Simulation summary

According to rMS-RPBEl, NbPd2 (Immm, no. 71) ((001) biaxial strain, ε = -1.2%) has a N(E) within ~0.2 eV of E_F of 0.608 states/eV per atom and a mean magnitude of the group velocity on the Fermi surface of 5.626 10⁵ m/s.
At the PET-OMat-S (machine-learned potential) level, Rh4AuCd3 (P4/mmm, no. 123) shows a Hill shear modulus of 37.89 GPa, an E_Hill of 104.5 GPa, a second-order elastic constant C11 of 245.2 GPa, a second-order elastic constant C12 of 48.89 GPa, a second-order elastic constant C13 of 139.0 GPa and a second-order elastic constant C33 of 155.8 GPa.
According to TPSSh, MgHgTe2 (Pmn21, no. 31) (ε = +1.5% along [010], all other strain components zero) has a computed band gap of 1.22 eV.
At the HSE level, La2OSeF2 (R-3m, no. 166) (external pressure of 8 GPa) shows a computed lowest direct band-gap energy E_dir of 4.227 eV.
According to GAM, Heusler TiCo2Ga has a N(E) within ~0.2 eV of E_F of 0.424 states/eV per atom, a mean magnitude of the group velocity on the Fermi surface of 3.352 10⁵ m/s, a spin polarisation in the vicinity of the Fermi level of 76.25 %, a Hill shear modulus of 107.5 GPa, an E_Hill of 265.7 GPa and a second-order elastic constant C11 of 264.7 GPa.
At the r²SCAN level, Mg3Sn3Se2Te4 (C2/m, no. 12) (remark: doubtful: it includes the strain energy of another functional's geometry) shows an enthalpy of formation of -0.67 eV atom⁻¹.
At the r²SCAN level, Pb2I3Br (P-3m1, no. 164) (lattice fixed to that of Ba2I3Br) (remark: doubtful) shows a m_h* (harmonic average over directions) of 1.312 m0.
According to r²SCAN, InAl3AsSb3 (R3m, no. 160) has a computed lowest direct band-gap energy E_dir of 0.734 eV.
At the r²SCAN level, CrW3C2N2 (P-6m2, no. 187) shows an enthalpy of formation of -0.19 eV atom⁻¹.
According to r²SCAN+rVV10, LaBi2O4Cl (P4/mmm, no. 123) ((001) biaxial strain, ε = +1%) has a m_e* of 0.29 m0.
In the lab, PtO2 (P-3m1) shows a band gap of 1.3 eV (film, optical). According to PBEsol+U, pyrite-type platinum(IV) oxide has a computed band gap of 0.00 eV.
According to r²SCAN, InGeP (P3m1, no. 156) has a volume of 24.8 Å3/atom.
At the HSE level, cesium hexabromotantalate(V) (CsTaBr6) (C2/m, no. 12) shows a computed lowest direct band-gap energy E_dir of 3.092 eV.
At the r²SCAN level, Fe10SnGe (C2/m) (on the lattice of Fe10SnPb) shows a N(E) within ~0.4 eV of E_F of 0.629 states/eV per atom, a spin polarisation in the vicinity of the Fermi level of -48.43 % and a maximum spin magnetic moment on a single atom of 2.876 μB.
Measurements on PbFBr (P4/nmm) find a volume of 22.10 Å³/atom (diffraction). At the rVV10 level, PbFBr (Cmcm, no. 63) shows a volume of 27.2 Å3/atom.
At the N12 level, InGa4P3Sb2 (Imm2, no. 44) (uniaxial [001] strain of +1.6%) shows a strain energy E_s of 1.377 meV atom⁻¹ and a uniaxial tensile stress (negative in compression) of 1.226 GPa.